First-principles data

* WSeTe, sheet, +1.5% biaxial strain in its plane: MACE-MPA-0 (machine-learned potential) energy difference ΔE with respect to the unstrained lattice 6.663 meV per atom, mean in-plane stress (σ$_{xx}$ + σ$_{yy}$)/2 (negative in compression) 2.041 N/m
* MgZnO2 (space group Pmn21): rigid-ion Morse (force field) total energy with respect to the P3m1-ordered phase -1.080 meV per atom
* barium chloride (BaCl$_2$) (space group P-62m, no. 189), -1.5% uniaxial strain along [11-20], other dimensions held: DFT (PBEsol) computed energy band gap 4.4 eV
* zinc-blende ZnS (space group F-43m): DFT (PBEsol) Voigt–Reuss–Hill shear modulus 34.58 GPa, isotropic Young's modulus in the Voigt–Reuss–Hill (VRH) scheme 90.43 GPa, second-order elastic constant C$_{11}$ 106.5 GPa, second-order elastic constant C$_{12}$ 64.21 GPa, second-order elastic constant C$_{44}$ 48.11 GPa; vs expt.: shear modulus 33 GPa (cubic, polycrystal, 293 K), Young's modulus 75 GPa (zincblende), C11 102 GPa (sphalerite, single crystal, 298 K), C12 64.6 GPa (cubic), C44 46.2 GPa (cubic ZnS structure)
* Ta$_2$NbC$_3$ (space group Immm, no. 71), -1.2% uniaxial strain along [100]: DFT (PBEsol) a-axis length 3.105 Å, unit-cell parameter b 4.452 Å, c lattice constant 9.474 Å, density 12.45 g/cm^3, mean nearest-neighbor separation 2.210 Å, minimum first-shell coordination distance d$_{min}$ of Ta 2.206 Å
* Th$_3$Au$_4$ (space group R-3, no. 148): r2SCAN meta-GGA ΔH$_f$ -0.7 eV per atom
* FeCoNi$_2$ (space group Cm, no. 8), +2% biaxial strain in the (001) plane: MACE-MPA-0 (machine-learned potential) energy difference ΔE with respect to the unstrained lattice 7.636 meV per atom, mean in-plane stress (negative in compression) 5.220 GPa
* Pt3Zn3As2 (space group Pmm2): PET-OMat-S (machine-learned potential) ΔH$_f$ -0.2 eV per atom
* NbMoS$_3$Se (space group P3m1, no. 156): GFN1-xTB (tight binding) (remark: doubtful: it relaxed to a cell whose proportions differ from the given one's by over 8%) average DOS within approximately ±0.4 eV of the Fermi level 0.497 states/eV per atom
* Mo$_5$TiN$_6$ (space group P-3m1, no. 164): r²SCAN+SOC (remark: doubtful: it includes the strain energy of another functional's geometry) ΔH$_f$ -0.5 eV per atom
* HfTaO$_4$ (space group R-3m, no. 166): MACE-MPA-0 (machine-learned potential) Voigt–Reuss–Hill shear modulus 88.62 GPa, isotropic Young's modulus in the Voigt–Reuss–Hill (VRH) scheme 240.6 GPa, second-order elastic constant C$_{11}$ 388.9 GPa, second-order elastic constant C$_{12}$ 198.8 GPa, second-order elastic constant C$_{13}$ 254.5 GPa, second-order elastic constant C$_{33}$ 339.8 GPa
* HfGeSi$_4$N$_8$ (space group Pm, no. 6): DFT (PBE) m$_e$* 1.11 m_0
* AuScAsCl (space group P3m1, no. 156): PBE+rVV10L average DOS within approximately ±0.2 eV of the Fermi level 0.821 states/eV per atom
* V7FeO12F4 (space group Amm2): PBE+U a-axis length 12.13 Å, unit-cell parameter b 6.380 Å, c lattice constant 6.874 Å
* anti-Ruddlesden-Popper Ca4Sb2O (space group I4/mmm): DFT (PBEsol) second-order elastic constant C$_{33}$ 95.06 GPa, second-order elastic constant C$_{44}$ 28.59 GPa, ν$_{VRH}$ 0.230, polycrystalline P-wave velocity 5.005 km/s, transverse sound velocity v$_t$ of the polycrystalline aggregate 2.965 km/s, θ$_D$ from the mean sound velocity 335.2 K
* dhcp aluminum, started as P63/mmc: r2SCAN meta-GGA volume per atom 16 Å³ per atom; vs expt.: Al (Fm-3m): volume 16.41 Å³/atom (diffraction)
* Sr$_4$SbNbS$_8$ (space group C2/m, no. 12): DFT (PBE) volume per atom 27 Å³ per atom
* Mg$_2$Sb (space group I4/mmm, no. 139): DFT (PBEsol) (remark: without LO-TO splitting) highest-frequency Γ mode without LO–TO splitting 261 cm⁻¹
* HfZrTiN$_3$ (space group P3m1, no. 156), +2.25% biaxial strain in the (0001) plane, other dimensions held: DFT (PBEsol) mean nearest-neighbor separation 2.224 Å, minimum first-shell coordination distance d$_{min}$ of Ti 2.177 Å, distance from Ti to its farthest first-shell neighbor 2.231 Å
* Ru$_2$FePb (space group Fm-3m, no. 225): revPBE average electron speed at the Fermi level 3.933 10⁵ m/s, maximum local spin moment 3.190 μ_B
* GaTa (space group Cmmm, no. 65), +1.5% uniaxial strain along [010]: DFT (PBE) distance from Ga to its farthest first-shell neighbor 3.086 Å, avg. transverse strain ε$_T$ -0.423 %
* PbSrTi$_2$O$_6$ (space group P4mm, no. 99), +3% uniaxial strain along [110], other dimensions held: WC reciprocal of the direction-averaged inverse hole effective mass 1.520 m_0, energy difference ΔE with respect to the unstrained lattice 10.52 meV per atom, uniaxial stress (tension positive) 9.031 GPa
* alpha-VSO$_5$ (space group P4/n, no. 85), spins ferromagnetic: BLYP magnetic moment per atom 0.1 μB per atom
* zinc-blende silicon carbide, +1% biaxial strain in the (111) plane: CHGNet 0.3.0 (machine-learned potential) volume per atom 11 Å³ per atom; vs expt.: unstrained SiC (F-43m): volume 10.35 Å³/atom (diffraction)